First-principles data

Within SCAN, MgSnAs₂ (P3m1) is found to have a formation energy of -0.30 eV atom⁻¹.

Pb4C3Ge (P-4m2) (-3% biaxial strain in the (001) plane) was studied in r²SCAN (remark: doubtful), where its electronic DOS in a window of about ±0.2 eV centered on the Fermi energy equals 0.247 states/eV per atom.

ordered HfSn₀.₅Si₀.₅O₄ (P1̄) was studied in WC, where its calculated minimum direct energy gap equals 2.973 eV.

Within rigid-ion Morse (force field), cubic BaZrO3 (Pm-3m) (-2.4% uniaxial strain along [001]) is found to have a cell volume per atom of 14.6 Å^3/atom. When unstrained BaZrO3 (Pm-3m) is measured, the volume is 14.73 Å³/atom (diffraction).

Within PBEsol, K₂InBiI₆ (Fm3̄m) (3 GPa) is found to have a lattice parameter a of 11.77 Å, a density of 4.736 g cm⁻³, a nearest-neighbor distance averaged over all atoms of 3.175 Å, a distance from iodine to the closest atom in its first coordination shell of 2.923 Å, a longest I bond length in the first coordination shell of 2.964 Å and a ΔV/V of -13.04 %.

Ta4AlC3 (P63/mmc) (+2.4% biaxial strain in the (0001) plane) was studied in r2SCAN+SOC, where its electronic DOS in a window of about ±0.4 eV centered on the Fermi energy equals 0.295 states/eV per atom.

Within LDA, BaCuTeF (P4/nmm) is found to have a density of 6.788 g cm⁻³, a nearest-neighbor distance averaged over all atoms of 2.606 Å, a lattice parameter a of 4.320 Å, a unit cell dimension c of 9.108 Å and an avg. NN distance at the Te site (4 neighbors) of 2.617 Å. In experiments on it, a = 4.43, c = 9.371 Å (cell quoted from ICSD entry 245624).

NaLaTi₂O₆ (sodium lanthanum titanate) (P4/mmm) (under +2.25% shear between [110] and [001]) was studied in PBEsol, where its calculated bandgap energy equals 1.93 eV.

Within PBE+D3(BJ), La₄BiSb₃ (Pm3̄m) is found to have a cell volume per atom of 34.3 Å^3/atom.

ordered InP₀.₅As₀.₂₅Sb₀.₂₅ (C2) was studied in GFN1-xTB (tight binding), where its cell volume per atom equals 28.6 Å^3/atom.

HfVS₄ (P6̄m2) (nonmagnetic calculation) was studied in LDA, where its electronic DOS in a window of about ±0.4 eV centered on the Fermi energy equals 0.535 states/eV per atom.

ordered Si₀.₅Ge₂.₅N₄ (Pm) (under biaxial strain of -0.8% in the (001) plane) was studied in SevenNet-l3i5+D3(BJ) (machine-learned potential), where its energy difference ΔE with respect to the unstrained lattice equals 1.558 meV/atom and its half-trace of the in-plane stress tensor (compression negative) equals -2.592 GPa.

Within rSCAN, ordered Zr₀.₅Ti₀.₅O₂ (P4̄m2) (5 GPa) is found to have a calculated bandgap energy of 2.77 eV. In experiments on Zr0.5Ti0.5O2 (alloy, Pbcn) at ambient pressure, the band gap is 3.65 eV (diffuse reflectance at room temperature).

In₄Ga₂P₃As₃ (Cm) was studied in PBEsol, where its lattice parameter a equals 18.07 Å, its unit-cell parameter b equals 4.128 Å, its unit cell dimension c equals 8.222 Å, its density equals 5.096 g cm⁻³, its nearest-neighbor distance averaged over all atoms equals 2.494 Å and its ∠(a, c) of the conventional cell equals 103.2 deg.

W4Se7Te (Cm) (+2.4% biaxial strain in the (100) plane, other dimensions held) was studied in LDA, where its calculated bandgap energy equals 0.77 eV.

Within PBEsol, ordered Hf₀.₇₅Zr₀.₂₅O₂ (Pmm2) (under biaxial strain of +2.25% in the (100) plane, other dimensions fixed) is found to have a nearest-neighbor distance averaged over all atoms of 2.060 Å, a distance from zirconium to the closest atom in its first coordination shell of 2.063 Å and a longest Zr bond length in the first coordination shell of 2.087 Å.

Within PET-OMAD-S+D3(BJ) (machine-learned potential), MgCd₂S₃ (P6₃mc) is found to have an elastic tensor component C44 of 13.60 GPa, a Poisson's ratio (Hill) of 0.388, a polycrystalline longitudinal elastic wave velocity v_l of 4.508 km/s, a transverse wave speed c_T in a polycrystalline solid of 1.927 km/s and an elastic-constant Debye temperature T_D of 227.0 K.

AuCuIn₈ (C222) (under biaxial strain of -4.5% in the (001) plane) was studied in PET-OMat-S (machine-learned potential), where its cell volume per atom equals 24.4 Å^3/atom.

CaZn₂ (Imma) was studied in PBEsol, where its lattice parameter a equals 4.512 Å, its unit-cell parameter b equals 7.241 Å, its unit cell dimension c equals 7.401 Å, its density equals 4.692 g cm⁻³ and its nearest-neighbor distance averaged over all atoms equals 2.754 Å. When CaZn2 (Imma) is measured, a = 4.591, b = 7.337, c = 7.667 Å (on the paper's own axes).

Within MACE-MPA-0 (machine-learned potential), cubic perovskite GeTiO₃ is found to have a G_VRH of 59.92 GPa, a Hill Young's modulus E_H of 159.5 GPa, an elastic tensor component C11 of 271.9 GPa, an elastic tensor component C12 of 99.64 GPa, an elastic tensor component C44 of 46.82 GPa and a Poisson's ratio (Hill) of 0.331.

TiO₂ (titanium dioxide) (P3₂21) (under biaxial strain of -1.6% in the (0001) plane) was studied in PBE0, where its calculated bandgap energy equals 5.66 eV. Experimentally, unstrained TiO2 (anatase, I41/amd) has a band gap of 3.2 eV (bulk value).

wurtzite cadmium sulfide (under biaxial strain of +1% in the (0001) plane) was studied in Stillinger-Weber (force field), where its energy difference ΔE with respect to the unstrained lattice equals 2.107 meV/atom and its half-trace of the in-plane stress tensor (compression negative) equals 1.340 GPa.

SnCd₃Se₂Te₂ (Pm) (lattice fixed to that of SnGe₃Se₂Te₂) was studied in LDA, where its electronic DOS in a window of about ±0.2 eV centered on the Fermi energy equals 0.255 states/eV per atom.

Within PBE, 2H-silicon carbide (initial structure: wurtzite) (remark: without LO-TO splitting) is found to have a highest Γ-point phonon frequency of 815 cm⁻¹. Measurements on SiC (3-layer polytype, F-43m) find a highest zone-centre phonon of 795 cm⁻¹ (Raman).

HfTiO4 (Pc) was studied in r²SCAN, where its calculated minimum direct energy gap equals 3.381 eV.

PbSiCSn (P3m1) was studied in PBEsol, where its cell volume per atom equals 22.0 Å^3/atom.

IrCoAl4 (P4/mmm) was studied in r²SCAN, where its electronic DOS in a window of about ±0.2 eV centered on the Fermi energy equals 0.343 states/eV per atom.

Within PBE+D3(BJ), ordered Cd₀.₂₅Hg₀.₇₅Br₂ (P4̄2m) (under biaxial strain of +2% in the (001) plane, other dimensions fixed) is found to have an energy difference ΔE with respect to the unstrained lattice of 2.540 meV/atom and a half-trace of the in-plane stress tensor (compression negative) of 0.662 GPa.

CsCdClI2 (Pmmm) (-0.5% biaxial strain in the (010) plane) was studied in PBE, where its lattice parameter a equals 4.464 Å, its unit-cell parameter b equals 5.288 Å, its unit cell dimension c equals 8.217 Å, its density equals 4.575 g cm⁻³, its nearest-neighbor distance averaged over all atoms equals 3.080 Å and its distance from cesium to the closest atom in its first coordination shell equals 4.013 Å.

TiVSiGe (Pm) was studied in PBEsol, where its distance from germanium to the closest atom in its first coordination shell equals 2.543 Å and its longest Ge bond length in the first coordination shell equals 2.952 Å.

A 2D sheet of MoSe₂ (molybdenum diselenide) (+2% in-plane biaxial strain) was studied in MACE-MPA-0+D3(BJ) (machine-learned potential), where its lowest ω_opt(Γ) (< 0 if imaginary) equals 148.8 cm⁻¹.

ordered CuIn₀.₅Ga₀.₅O₂ (Pnnm) was studied in PBE, where its electron band mass equals 0.45 m₀.